Computed values

* KAgZnSeS (space group P-1, triclinic): SOGGA mean atomic volume 24.4 Å3/atom
* MoPt (space group Pmma), +2.4% shear strain between [010] and [001]: MEAM (force field) total energy per atom referenced to zero strain 1.367 meV per atom, shear stress τ 1.253 GPa
* Mg3MnO4 (space group Pm-3m): LDA mean atomic volume 9.3 Å3/atom
* CoAuCu (space group P3m1), +1% biaxial strain in the (11-20) plane: r²SCAN magnetic moment 0.65 μ_B/atom
* InAl2B2N5 (space group Imm2), -3% uniaxial strain along [001]: SOGGA11 total energy per atom referenced to zero strain 8.429 meV per atom, tension-positive uniaxial stress -9.441 GPa
* Hf2CO (space group P4/nmm): GAM B0 191 GPa
* LiRuIn2 (space group Fm-3m): HSE06 calculated band-gap energy 0.00 eV
* MgCu2GeTe4 (space group I-42m, tetragonal): PET-OMAD-S (machine-learned potential) elastic modulus C44 23.03 GPa, ω_max(Γ) of the simulation cell 255.5 cm-1, ν_VRH 0.339, polycrystalline longitudinal sound velocity 3.644 km s⁻¹, transverse acoustic velocity vT in polycrystalline form 1.797 km s⁻¹, Debye temperature from elastic wave velocities 197.8 K
* SiGe7 (space group I-42m): GFN1-xTB (tight binding) lowest zone-center optical phonon frequency (negative if imaginary) 66.60 cm-1
* marcasite FeS2, +0.75% biaxial strain parallel to (001): HSEsol calculated band-gap energy 2.21 eV
* Ba3MgO4 (space group Pm-3m, cubic): r²SCAN mean atomic volume 19.2 Å3/atom
* LaAuGa6 (space group P4/mmm, tetragonal), -2% biaxial strain parallel to (100): r²SCAN+rVV10 DOS near EF (about ±0.2 eV) 0.235 states/eV per atom
* LuIn3GaN5 (space group R3m, rhombohedral): r²SCAN-L calculated smallest direct gap 0.411 eV
* NaIn3P2Se2 (space group P-4m2, tetragonal): PBEsol+D3(BJ) (remark: without LO-TO splitting) highest phonon wavenumber at q = 0 (without LO–TO splitting) 336 cm-1
* Ga2Al2BN5 (space group R3m): HSE06 mean atomic volume 9.9 Å3/atom
* ZnTe (space group R3m, rhombohedral): r²SCAN mean atomic volume 28.6 Å3/atom [observed: ZnTe (F-43m): volume 28.22 Å³/atom (diffraction)]
* MgAg2SiSe4 (space group I-42m, tetragonal), uniaxial [001] strain of +3%, laterally clamped: HSE06 ⟨dNN⟩ 2.442 Å, shortest Se–neighbor distance in the first coordination shell 2.301 Å, d_max from Se to its first coordination shell 2.697 Å
* RbCa2Cl5 (space group Immm), +2.4% shear strain between [010] and [100]: GGA-PBEsol lowest zone-center optical phonon frequency (negative if imaginary) 39.13 cm-1
* CdZn5Se6 (space group P-4m2, tetragonal): HSE06 calculated smallest direct gap 2.165 eV [observed: CdZn5Se6 (alloy, F-43m): band gap 2.43 eV (295 K, free-exciton photoluminescence)]
* Ba3PCl3 (space group Pm-3m, cubic): PET-OMat-S (machine-learned potential) B0 29 GPa
* TlIrTe2 (space group P-3m1, trigonal): HSE06 mean atomic volume 27.7 Å3/atom
* BeZn3Te4 (space group I-42m, tetragonal), +2% biaxial strain parallel to (001): HSE06 calculated band-gap energy 2.54 eV
* Cd2HgS3 (space group P6_3mc, hexagonal): r²SCAN (remark: without LO-TO splitting) highest phonon wavenumber at q = 0 (without LO–TO splitting) 292 cm-1
* VPd2Al (space group Fm-3m, cubic): SevenNet-0 (machine-learned potential) (remark: not the ground state) formation energy per atom -0.47 eV atom⁻¹
* D019 Ni3Sn, +1.2% [1-100] uniaxial strain: MACE-MPA-0 (machine-learned potential) (remark: without LO-TO splitting) highest phonon wavenumber at q = 0 (without LO–TO splitting) 238 cm-1
* YGa2Ge2 (space group I4/mmm, tetragonal): r²SCAN formation energy per atom -0.25 eV atom⁻¹
* Rb2BaThS4 (space group P2/m, monoclinic): r²SCAN+D3(BJ)-ATM+SOC mean atomic volume 31.8 Å3/atom
* NbMoSSe3 (space group P3m1, trigonal): LDA (remark: doubtful: it includes the strain energy of another functional's geometry) formation energy per atom -0.88 eV atom⁻¹
* La2PtSe (space group P4/mmm): r²SCAN formation energy per atom -1.69 eV atom⁻¹
* Ga7Sb5As2 (space group R3m, rhombohedral), at p = 2 GPa: PBE0+SOC mean atomic volume 26.3 Å3/atom
* Co2GaAl (space group P4/mmm, tetragonal): PET-OMAD-S (machine-learned potential) elastic modulus C44 130.2 GPa, ν_VRH 0.290, polycrystalline longitudinal sound velocity 6.174 km s⁻¹, transverse acoustic velocity vT in polycrystalline form 3.356 km s⁻¹, Debye temperature from elastic wave velocities 496.1 K
* Ag6As2O6SeS (space group R3, rhombohedral): r²SCAN lowest zone-center optical phonon frequency (negative if imaginary) 28.81 cm-1